{"formula": "WRh", "sg": "P-6m2", "xc": "SevenNet-0 (machine-learned potential)", "elastic modulus C44 [GPa]": 51.39, "VRH Poisson's ratio": 0.421, "v_L (polycrystal) [km s⁻¹]": 4.860, "speed of sound (shear waves, polycrystal) [km s⁻¹]": 1.797, "Debye temperature derived from elastic moduli [K]": 244.7}
{"formula": "Cu5S2Se2Te", "sg": "R3m", "xc": "PET-OMat-S (machine-learned potential)", "elastic modulus C44 [GPa]": 9.72}
{"formula": "scandia", "sg": "R-3", "xc": "rigid-ion Morse (force field)", "elastic modulus C44 [GPa]": 75.03, "VRH Poisson's ratio": 0.271, "v_L (polycrystal) [km s⁻¹]": 8.743, "speed of sound (shear waves, polycrystal) [km s⁻¹]": 4.899, "Debye temperature derived from elastic moduli [K]": 701.8, "measured": "Sc2O3 (Ia-3): Poisson's ratio 0.288 (polycrystal, 99.8% dense, ultrasonic pulse-echo), longitudinal speed of sound 8.803 km/s (polycrystal, 99.8% dense, ultrasonic pulse-echo), transverse speed of sound 4.8 km/s (at room temperature, by ultrasonic pulse-echo, on a polycrystal)"}
{"formula": "ordered Si0.5Ge0.5", "sg": "P-6m2", "xc": "DFT-PBE", "elastic modulus C44 [GPa]": 43.23, "VRH Poisson's ratio": 0.219, "hardness (Vickers, empirical estimate) [GPa]": 7.748, "v_L (polycrystal) [km s⁻¹]": 6.117, "speed of sound (shear waves, polycrystal) [km s⁻¹]": 3.669, "Debye temperature derived from elastic moduli [K]": 431.7}
{"formula": "ordered GaP0.5As0.25Sb0.25", "sg": "R3m", "xc": "MACE-MPA-0 (machine-learned potential)", "elastic modulus C44 [GPa]": 31.16, "VRH Poisson's ratio": 0.279, "hardness (Vickers, empirical estimate) [GPa]": 4.966, "v_L (polycrystal) [km s⁻¹]": 4.765, "speed of sound (shear waves, polycrystal) [km s⁻¹]": 2.639, "Debye temperature derived from elastic moduli [K]": 305.0}
{"formula": "HgCd2STe2", "sg": "P3m1", "xc": "DFT-PBE", "elastic modulus C44 [GPa]": 12.04, "VRH Poisson's ratio": 0.344, "v_L (polycrystal) [km s⁻¹]": 3.085, "speed of sound (shear waves, polycrystal) [km s⁻¹]": 1.506, "Debye temperature derived from elastic moduli [K]": 157.2}
{"formula": "scheelite-type hafnium germanate", "xc": "PET-MAD-S 1.6 (machine-learned potential)", "elastic modulus C44 [GPa]": 82.98}
{"formula": "YAlN2", "sg": "P4/mmm", "case": "at 3 GPa", "xc": "PET-OMAD-S (machine-learned potential)", "elastic modulus C44 [GPa]": 135.0}
{"formula": "RhAl4", "sg": "I4/m", "xc": "MACE-MPA-0 (machine-learned potential)", "elastic modulus C44 [GPa]": 24.21}
{"formula": "ordered Ca0.5Ba0.5ZrO3", "sg": "P4mm", "xc": "rigid-ion Morse (force field)", "remark": "doubtful", "elastic modulus C44 [GPa]": 65.71, "VRH Poisson's ratio": 0.273, "v_L (polycrystal) [km s⁻¹]": 7.708, "speed of sound (shear waves, polycrystal) [km s⁻¹]": 4.307, "Debye temperature derived from elastic moduli [K]": 586.8}
{"formula": "barium orthotitanate", "sg": "I4/mmm", "xc": "rigid-ion Morse (force field)", "elastic modulus C44 [GPa]": 30.86}
{"formula": "full-Heusler LiIrGa2", "xc": "DFT (LDA)", "elastic modulus C44 [GPa]": 90.88, "VRH Poisson's ratio": 0.368}
{"formula": "ordered Sn0.5Ge0.5Te", "sg": "P4/mmm", "xc": "DFT (LDA)", "remark": "doubtful", "elastic modulus C44 [GPa]": 22.36, "VRH Poisson's ratio": 0.228, "v_L (polycrystal) [km s⁻¹]": 3.950, "speed of sound (shear waves, polycrystal) [km s⁻¹]": 2.345, "Debye temperature derived from elastic moduli [K]": 254.3}
{"formula": "BiCu2PS2", "sg": "I4/mmm", "xc": "MACE-MPA-0 (machine-learned potential)", "elastic modulus C44 [GPa]": 2.85, "VRH Poisson's ratio": 0.375}
{"formula": "CaZrB4C4", "sg": "P4/m", "xc": "MACE-MPA-0 (machine-learned potential)", "elastic modulus C44 [GPa]": 57.23}
{"formula": "Mg3S2Te", "sg": "P3m1", "xc": "PET-OMAD-S (machine-learned potential)", "elastic modulus C44 [GPa]": 12.49, "VRH Poisson's ratio": 0.355, "v_L (polycrystal) [km s⁻¹]": 4.844, "speed of sound (shear waves, polycrystal) [km s⁻¹]": 2.297, "Debye temperature derived from elastic moduli [K]": 260.5}